Simulation summary

Compound & Space group & Case & measured & Method & Remark & Result \\
\hline
Cs$_2$NaYbCl$_6$ & Fm$\bar{3}$m & - & - & r²SCAN & doubtful & harmonic mean of the directional hole effective masses 1.756 m_e \\
Cs$_2$FeF$_6$ & P$\bar{3}$m1 & magnetic ordering: ferromagnetic & - & GGA-PBEsol & - & magnetic moment per atom 0.44 μB per atom \\
Ni4Mn3Fe & I4/mmm & - & - & AM05 & - & mean density of states in a window of roughly ±0.2 eV centred on E$_F$ 1.013 states/eV per atom; spin polarisation of the electronic states near the Fermi level -35.68 %; maximum atom-resolved spin moment 3.296 Bohr magnetons \\
Ta2TiSi2C5 & P3m1 & at 20 GPa & - & GGA-PBEsol & - & mean density of states in a window of roughly ±0.2 eV centred on E$_F$ 0.392 states/eV per atom \\
FeAu$_2$In & Pmmm & - & - & GGA-PBEsol & - & distance from gold to the furthest atom in its first coordination sphere 2.881 Å \\
RbAlSe$_2$O$_8$ & P$\bar{3}$m1 & - & - & GGA-PBEsol & - & volume 16.1 Å^3/atom \\
HgZnTe2 & P63mc & - & - & Stillinger-Weber (force field) & without LO-TO splitting & top zone-centre optical mode 266 cm⁻¹ \\
Hf$_{10}$PdPt & C2/m & - & - & r2SCAN+SOC & - & volume 20.6 Å^3/atom \\
NiRuCu3 & Imm2 & +2.25% shear strain between [010] and [100] & - & HISS & - & mean density of states in a window of roughly ±0.2 eV centred on E$_F$ 0.452 states/eV per atom; strain energy E$_s$ 2.008 meV atom⁻¹; shear stress σ$_s$ 2.473 GPa \\
BaAuP & P$\bar{6}$m2 & - & - & TPSS & - & mean density of states in a window of roughly ±0.2 eV centred on E$_F$ 0.134 states/eV per atom \\
LuAg5 & C2/m & - & - & HSE & - & mean density of states in a window of roughly ±0.2 eV centred on E$_F$ 0.337 states/eV per atom; Hill shear modulus 23.50 GPa; Hill-averaged Young's modulus 64.21 GPa; Poisson's ratio from the Hill-averaged bulk and shear moduli 0.366; aggregate compressional wave velocity V$_P$ 3.285 km/s; v$_t$ (polycrystal) 1.510 km/s \\
Ca$_2$MgGeN & P4/mmm & - & - & GGA-PBEsol & - & bulk modulus B$_0$ 66 GPa \\
Sc$_2$In$_2$Al$_3$As$_7$ & Cm & - & - & PET-OMat-S (machine-learned potential) & without LO-TO splitting & top zone-centre optical mode 245 cm⁻¹ \\
AgFeSnSe4 & Imma & -1% biaxial strain in the (001) plane & - & GGA-PBEsol & - & lattice parameter along the a axis 7.274 Å; b 7.645 Å; cell length c 10.98 Å; density 6.508 g/cm³; average nearest-neighbor distance ⟨d$_{NN}$⟩ 2.458 Å; shortest Ag nearest-neighbour distance 2.560 Å \\
FeCo$_2$Ni$_2$ & R3m & (0001) biaxial strain, ε = +1.5% & - & r²SCAN & - & magnetic moment per atom 1.56 μB per atom \\
Hf6MnAsP & P-6 & no spin & - & HSE & - & mean density of states in a window of roughly ±0.4 eV centred on E$_F$ 0.536 states/eV per atom \\
SnAsS$_3$ & R$\bar{3}$ & - & - & r2SCAN-L & - & electron effective mass m* 0.51 m_e \\
MnCu$_3$Te$_2$Se$_2$ & Cmm2 & - & - & GGA-PBEsol & - & density 6.165 g/cm³; average nearest-neighbor distance ⟨d$_{NN}$⟩ 2.395 Å; lattice parameter along the a axis 7.823 Å; b 8.107 Å; cell length c 5.594 Å; mean Cu-site bond distance (CN = 6) 2.566 Å \\
cubic tantalum nitride & - & 7.5 GPa & TaN (P6/mmm) at ambient pressure: volume 11.31 Å³/atom (diffraction) & LAK & - & volume 10.7 Å^3/atom \\
TaNi4Al5 & P4/mmm & +0.5% biaxial strain in the (001) plane & - & GGA-PBEsol & - & mean density of states in a window of roughly ±0.2 eV centred on E$_F$ 0.400 states/eV per atom; strain energy E$_s$ 0.205 meV atom⁻¹; average in-plane stress (σ$_{xx}$ + σ$_{yy}$)/2 (tensile > 0) 0.935 GPa \\
Fe2CoMn3 & P2/m & at 4 GPa & - & PBEsol+DMFT & - & largest persistent d-electron local moment in the paramagnet 0.804 Bohr magnetons; largest instantaneous d-shell magnetic moment 2.176 Bohr magnetons; m*/m$_{band}$ 1.800 \\
Bi$_2$Sb$_4$O$_8$BrCl & I4/mmm & - & - & GGA-PBEsol & - & bulk modulus B$_0$ 77 GPa \\
gamma-tellurium dioxide & - & -1% [001] uniaxial strain & - & HSE06+BSE & - & optical transition energy (median) 6.196 eV \\
Be$_2$Zn$_2$STe$_3$ & Pmm2 & 1 GPa & - & GGA-PBEsol & - & electron effective mass m* 0.35 m_e \\